Formula, Space group, Functional, Result, experiment
Sr3Mg4Sn4, Immm, r²SCAN, (ρλ)_max (worst transport axis) 344 ×10⁻¹⁶ Ω m², -
Ta4NbMo, C2/m, r²SCAN, CIE 1976 lightness 75; CIE a* 2; CIE b* -1; chroma in the CIE L*a*b* colour space 3, -
Sr2GeSbAs, P21/m, r²SCAN+rVV10, mean Bader effective charge Q_B of Sr 1.42 e; mean Bader effective charge Q_B of Ge -0.32 e; mean Bader effective charge Q_B of Sb -1.02 e; mean Bader effective charge Q_B of As -1.49 e, -
Ru2O5, C2/m, r²SCAN, band-gap shift per unit pressure -4.9 meV/GPa; theoretical V(dE_g/dV) 0.46 eV; theoretical dE_g^dir/d ln V -0.94 eV; logarithmic derivative of the magnetic moment with respect to volume -0.34; bulk modulus −V(∂P/∂V) 92.9 GPa, -
Ta2GaN, P63/mmc, r²SCAN, cell volume per atom 13.6 Å³ per atom, -
Zr2Cu2GeSiP2, P-4m2, r²SCAN, density of states at the Fermi level 0.13 per eV per atom, -
CaAu2Si2, P4/nmm, r²SCAN, imaginary part of the interband dielectric function at 0.5 eV 48; imaginary part of the interband dielectric function at 0.75 eV 34; imaginary part of the interband dielectric function at 1 eV 20; imaginary part of the interband dielectric function at 1.25 eV 18; imaginary part of the interband dielectric function at 1.5 eV 14; imaginary part of the interband dielectric function at 2 eV 11, -
Sc2S2IBr, Pmm2, r²SCAN+rVV10, cell volume per atom 27.4 Å³ per atom, -
CaNb3S6, P6322, r²SCAN, electron occupation of the 4d subshell per niobium atom 4.1; electron occupation of the 3p subshell per sulfur atom 4.6; occupied S 3p band centre relative to E_F -3.56 eV, -
TaC2H6TeCl5, Cmc21, r²SCAN+rVV10, band-gap shift per unit pressure -94.8 meV/GPa; theoretical V(dE_g/dV) 1.06 eV; theoretical dE_g^dir/d ln V 1.06 eV; bulk modulus −V(∂P/∂V) 11.1 GPa, -
Gd2UN4, Pbam, r²SCAN, conduction-band density-of-states effective mass 5.8 m0; effective density of states in the conduction band at room temperature 3.5e+20 per cm³; separation between the lowest conduction band and the next one of the same spin 0.00 eV; hole effective mass 1.4 m0; m_dh* 1.4 m0; effective density of states for holes at room temperature 4.1e+19 per cm³, -
manganese selenide, Amm2, r²SCAN, cell volume per atom 23.8 Å³ per atom, MnSe (P63mc): volume 24.70 Å³/atom (diffraction)